First-principles data

ZrTa2WC4 [C2/m]; HSE06; E_form: -0.58 eV/atom
tetragonal ordered Zn0.5Cd0.5Te [P-4m2], +3% uniaxial strain along [110], other dimensions held; r²SCAN; average nearest-neighbor distance: 2.753 Å; shortest bond length from Cd to its first coordination sphere: 2.843 Å; maximum first-shell bond length around cadmium: 2.848 Å
LiFeF6 [R-3]; PET-OMat-S (machine-learned potential); elastic stiffness coefficient c44: 2.24 GPa; Poisson's ratio νH in the Hill approximation: 0.312; longitudinal acoustic velocity (polycrystalline average): 2.266 km s⁻¹; polycrystalline shear wave velocity: 1.184 km s⁻¹; θD from the mean sound velocity: 159.7 K
CaCu3O4 [Cmmm], -1.5% uniaxial strain along [010], other dimensions held; MACE-MPA-0 (machine-learned potential); ΔE vs. the undeformed cell: 2.912 meV per atom; σ_uniaxial (tensile > 0): -5.119 GPa
tetragonal Co5PtCu [I4mm]; HSE12 (remark: doubtful: the cells may be in different spin or electronic states, so their differences needn't come from the stated change); electronic DOS in a window of about ±0.2 eV centered on the Fermi energy: 0.270 states/eV per atom; spin polarization ratio near the Fermi energy: -25.11 %; maximum atom-resolved spin moment: 2.312 Bohr magnetons
Ti2SnP [P63/mmc]; AM05; electronic DOS in a window of about ±0.2 eV centered on the Fermi energy: 0.784 states/eV per atom
orthorhombic Nb2Pt2GeSi [Pmc2_1]; r²SCAN; electronic DOS in a window of about ±0.4 eV centered on the Fermi energy: 0.529 states/eV per atom
β-krypton(II) fluoride, at 1 GPa; rev-vdW-DF2 (remark: doubtful); electron band mass: 1.02 m0
orthorhombic Na2PtS2 [Immm], -1.6% uniaxial strain along [010]; HSE06; mean atomic volume: 19.8 Å³ per atom
CdZnSSe [P63mc], -1% biaxial strain in the (10-10) plane; HSE06; mean atomic volume: 24.0 Å³ per atom
Pd2TeSeS2 [P1]; mBEEF; calculated lowest direct band-gap energy E_dir: 0.940 eV
La4CSeS [Imma]; PET-MAD-S 1.6 (machine-learned potential); bulk elastic modulus: 58 GPa
Zn2HfZrN4 [P2/m]; TASK (remark: doubtful); electron band mass: 0.56 m0
Cu2ZnGeTe4 [I-4], +1% uniaxial strain along [001]; PET-OMAD-S (machine-learned potential); mean atomic volume: 26.8 Å³ per atom
orthorhombic Fe2PdNi5 [Pbam], -1% biaxial strain in the (001) plane; GGA-PBEsol; calculated band gap: 0.00 eV
monoclinic Cu3Pd3In2SnSb [Pm], +1.5% biaxial strain in the (001) plane; BEEF-vdW; electronic DOS in a window of about ±0.2 eV centered on the Fermi energy: 0.293 states/eV per atom
SnZnSe2, sheet; HSE06@PBE (remark: doubtful); E_vac − E_CBM: 3.84 eV
L12 FePd3; LDA; electronic DOS in a window of about ±0.2 eV centered on the Fermi energy: 1.042 states/eV per atom; mean Fermi speed: 2.529 10⁵ m/s; spin polarization ratio near the Fermi energy: -55.15 %; maximum atom-resolved spin moment: 3.221 Bohr magnetons [measured: ordered moment 3.1 μB (ordered, for Fe)]
trigonal Zn2Hg2SSe3 [P3m1], +0.8% biaxial strain in the (0001) plane; PBEsol+U; mean atomic volume: 24.5 Å³ per atom
cubic antiperovskite Ca3GeO, at 2 GPa; HSE06; mean atomic volume: 20.4 Å³ per atom [measured: Ca3GeO (Pm-3m) at ambient pressure: volume 21.14 Å³/atom (diffraction)]
SrCuMn2F8 [Cmmm]; GGA-PBEsol; E_form: -2.48 eV/atom
SrZrTeO6 [P312], at 6 GPa; GGA-PBEsol; median of the energy distribution of optical transitions: 8.918 eV
BiSbOS2 [Cmc21]; MACE-MPA-0+D3(BJ) (machine-learned potential); mean atomic volume: 21.3 Å³ per atom
Ca2Pt2In [C2/c], +1.5% biaxial strain in the (100) plane, other dimensions held; GGA-PBEsol; electronic DOS in a window of about ±0.2 eV centered on the Fermi energy: 0.362 states/eV per atom; ΔE vs. the undeformed cell: 5.163 meV per atom; half-trace of the in-plane stress tensor (compression negative): 2.400 GPa